Simulation summary

At the PET-OMAD-S (machine-learned potential) level, Cd<sub>4</sub>Zn<sub>2</sub>S<sub>5</sub>Te in No. 156 (under an applied pressure of 0.5 GPa) shows a cell volume per atom of 24 A^3/atom.
At the rev-vdW-DF2 level, AlBNAs in No. 156 (remark: without LO-TO splitting) shows a highest Γ-point phonon frequency of 1068 cm-1.
According to SCAN, Y<sub>2</sub>Sc<sub>5</sub>InN<sub>8</sub> in No. 21 has a cell volume per atom of 12 A^3/atom.
According to DFT (PBE), lanarkite-type dilead molybdate (ε_[010] = +1%, uniaxial) (remark: doubtful) has a CBM effective mass of 1.12 mₑ.
At the r2SCAN meta-GGA level, cubic potassium borohydride in No. 216 (ε_[110] = +2%, uniaxial) (remark: doubtful) shows a CBM effective mass of 0.65 mₑ.
At the DFT-LDA level, InGa<sub>2</sub>AlSb<sub>4</sub> in No. 160 (remark: doubtful: it includes the strain energy of another functional's geometry) shows a formation energy from the elements of -0.1 eV/atom.
At the PBE+D3(BJ) level, Bi<sub>4</sub>PO<sub>4</sub>Br in No. 12 shows a cell volume per atom of 19 A^3/atom.
At the DFT (PBEsol) level, hcp titanium shows a lattice parameter along the a axis of 2.897 Å, a c lattice constant of 4.577 Å, a mass per unit volume of 4.779 g/cm3, an average nearest-neighbor distance ⟨d<sub>NN</sub>⟩ of 2.835 Å and a minimum pair distance r<sub>min</sub> around Ti sites of 2.835 Å. In the lab, it shows a = 2.95, c = 4.683 Å (293 K) and a density of 4.506 g/cm³ (hcp, 298 K).
At the LAK level, ZrVSe<sub>4</sub> in No. 7 (under biaxial strain of +1.6% in the (001) plane) shows a net magnetic moment μ of 0.2 μB per atom.
According to PBE0@PBE, Ba<sub>2</sub>BiTaO<sub>6</sub> in No. 12 (under biaxial strain of +0.5% in the (001) plane) has a calculated E<sub>g</sub> (direct) of 4.396 eV. Experiment gives Ba2BiTaO6 (R-3) a band gap of 3.2 eV (film, 40 nm, optical absorption).
According to rigid-ion Morse (force field), CaSrZr<sub>2</sub>O<sub>6</sub> in No. 38 has a cell volume per atom of 14 A^3/atom.
According to GW (G0W0 from PBE), hexagonal boron nitride has a calculated E<sub>g</sub> (direct) of 5.111 eV. In the lab, BN (hexagonal (h-BN), P63/mmc) shows a smallest direct gap of 6.45 eV (film, doped, 300 K, photocurrent excitation spectroscopy).
According to DFT (PBE), In<sub>4</sub>GaAl<sub>2</sub>P<sub>7</sub> in No. 160 (under an applied pressure of 2 GPa) has a cell volume per atom of 24 A^3/atom.
At the DFT-LDA level, MgGe<sub>2</sub>TiO<sub>5</sub> in No. 156 (remark: doubtful: the smearing may have much effect on the result) shows a calculated band gap E<sub>g</sub> of 0.4 eV.
According to rigid-ion Morse (force field), ScAl<sub>3</sub>O<sub>6</sub> in No. 146 (under biaxial strain of -1.5% in the (0001) plane) has an energy relative to the unstrained structure of 7.017 meV atom⁻¹ and a ⟨σ<sub>∥</sub>⟩ (tension positive) of -8.276 GPa.
According to revPBE+SOC, klockmannite copper(II) selenide (under an applied pressure of 9 GPa) has a DOS within ~0.4 eV of E<sub>F</sub> of 0.293 states/eV per atom.